According to DFT-PBE, La2FeGaO6 in R-3 (on the lattice of La2FeAlO6) has a near-Fermi-level density of states (DOS, window half-width ≈ 0.2 eV) of 0.655 states/eV per atom, a spin polarization near EF of -47.47 % and a maximum spin magnetic moment on a single atom of 2.333 μB.
According to r²SCAN+D3(BJ), marcasite-type CuSe2 has a near-Fermi-level density of states (DOS, window half-width ≈ 0.2 eV) of 0.470 states/eV per atom.
According to DFT-PBE, AgO in P42/mmc has a mean atomic volume of 15 Å³ per atom. In the lab, AgO (C2/c) shows a volume of 13.31 Å³/atom (diffraction).
At the DFT-PBE level, TiSnTe in P3m1 shows a formation energy per atom of -0.3 eV per atom.
At the DFT-PBEsol level, tetragonal LiBGeO4 in No. 82 ((001) biaxial strain, ε = +1.2%) shows a ΔE vs. the undeformed cell of 1.153 meV atom⁻¹ and a mean biaxial stress (tension positive) of 1.557 GPa.
According to GFN1-xTB (tight binding), cubic Ru in No. 225 has a Voigt–Reuss–Hill shear modulus of 148.6 GPa, a Young's modulus (Voigt–Reuss–Hill average) of 362.1 GPa, a second-order elastic constant C11 of 341.4 GPa, a second-order elastic constant C12 of 151.0 GPa, a second-order elastic constant C44 of 200.3 GPa and a ν (Hill average) of 0.219. Measurements on Ru (P63/mmc) find a Young's modulus of 475.8 GPa (single crystal, Hill average of measured single-crystal constants). Measurements on Ru (hcp, P63/mmc) find a shear modulus of 173 GPa and a Poisson's ratio of 0.25.
At the DFT-PBE level, tetragonal Co6ZrHfB in No. 99 ((100) biaxial strain, ε = -2.4%) shows a near-Fermi-level density of states (DOS, window half-width ≈ 0.2 eV) of 0.686 states/eV per atom, a spin polarization near EF of -57.85 %, a maximum spin magnetic moment on a single atom of 0.799 μB, a ΔE vs. the undeformed cell of 16.34 meV atom⁻¹ and a mean biaxial stress (tension positive) of -9.476 GPa.
At the DFT-PBEsol level, monoclinic ordered LiTa0.5Nb0.5O3 in No. 5 (-2% [010] uniaxial strain) shows a ΔE vs. the undeformed cell of 2.647 meV atom⁻¹ and a uniaxial stress σ (positive in tension) of -3.152 GPa.
According to r²SCAN+SOC, hexagonal CoSb6Te2 in No. 189 (P = 1 GPa) has a total DOS at the Fermi energy of 0.605 states/eV per atom.
According to DFT-PBEsol, rhombohedral SnPbSbCl in No. 160 (remark: without LO-TO splitting) has a highest Γ-point phonon frequency of 133 cm⁻¹.
According to optB88-vdW, orthorhombic GeS in No. 62 has a formation energy per atom of -0.5 eV per atom. When it is measured, the formation enthalpy is -69 kJ/mol, or -0.358 eV/atom (orthorhombic).
According to DFT-PBE, tetragonal In2CO in No. 123 ((001) biaxial strain, ε = +1%) has a mean atomic volume of 14 Å³ per atom.